Compound; Symmetry; System; Method; Remark; Result; observed
ZnO; -; under an applied pressure of 4 GPa; PET-MAD-S 1.6 (machine-learned potential); -; average volume per atom 11.5 Å³/atom; ZnO (P63mc) at ambient pressure: volume 11.80 Å³/atom (diffraction)
PtSnO2; R-3m; -; PET-OMat-S (machine-learned potential); -; "C44 17.02 GPa; Poisson's ratio (Voigt–Reuss–Hill average) 0.413; aggregate compressional wave velocity V_P 3.813 km s⁻¹; transverse elastic wave velocity in the polycrystal 1.468 km s⁻¹; θ_D^el 200.3 K"; -
LaAl2Ge2; P-3m1; uniaxial strain ε = -2% along [0001]; DFT-PBEsol; -; calculated VBM–CBM gap 0.00 eV; unstrained LaAl2Ge2 (P-3m1): band gap 0 eV (a metal, no gap)
HfVWC2; R3m; -; DFT-PBEsol; -; "electronic density of states near the Fermi level (within about 0.2 eV) 0.318 states/eV per atom; isotropic shear modulus μ (Hill approximation) 155.4 GPa; Hill-averaged Young's modulus 387.2 GPa; C11 465.3 GPa; C12 111.0 GPa; C13 163.2 GPa"; -
CaPb3Te4; Pm-3m; -; DFT-PBEsol; doubtful; ΔH_mix relative to CaTe (Fm-3m) and PbTe (Fm-3m) 9.518 meV per atom; -
CaO; -; -; DFT-PBEsol; -; average volume per atom 13.6 Å³/atom; volume 13.92 Å³/atom (298 K, diffraction)
CdAs2; I4122; under an applied pressure of 0.5 GPa; PET-MAD-S 1.6 (machine-learned potential); -; average volume per atom 25.3 Å³/atom; -
cubic ZnS; -; under an applied pressure of 7.5 GPa; DFT-PBEsol; -; calculated minimum direct band gap 2.442 eV; ZnS (zincblende, F-43m) at ambient pressure: band gap 3.85 eV (19 K, measured value quoted from literature)
TiAgIr2; P4/mmm; -; PET-OMAD-S (machine-learned potential); -; heat of formation -0.31 eV/atom; -
HgZn2S3; P3m1; -; GLLB-SC; -; hole conductivity effective mass (directional harmonic mean) 0.419 m0; -
ScAlN2; P-4m2; (100) biaxial strain, ε = -0.75%; GLLB-SC; -; electron effective mass 0.68 m0; -
SrZn2P2; P-3m1; -; DFT-PBEsol; -; heat of formation -0.70 eV/atom; -
Rb; Im-3m; -; vdW-DF-cx; -; calculated VBM–CBM gap 0.00 eV; band gap 0 eV (a metal, no gap)
CaC2-I; -; +1.5% axial strain along [110] at fixed cross-section; DFT-r2SCAN; -; calculated minimum direct band gap 2.739 eV; -
SrPd5; P6/mmm; -; DFT-PBEsol; -; "calculated density 9.489 g/cm³; mean nearest-neighbour distance 2.743 angstrom; unit-cell parameter a 5.360 angstrom; cell parameter along the c axis 4.358 angstrom; average distance from the Pd site to its first coordination shell 2.675 angstrom"; density 9.266 g/cm³ (Cu5Ca type), a = 5.41, c = 4.42 Å (quoted from Pearson's handbooks)
CsCl-type YZn; -; (001) biaxial strain, ε = +1%; AM05; -; "electronic density of states near the Fermi level (within about 0.2 eV) 1.121 states/eV per atom; average Fermi velocity 2.960 10⁵ m/s; ΔE vs. the undeformed cell 1.231 meV per atom; mean biaxial stress (tension positive) 1.018 GPa"; -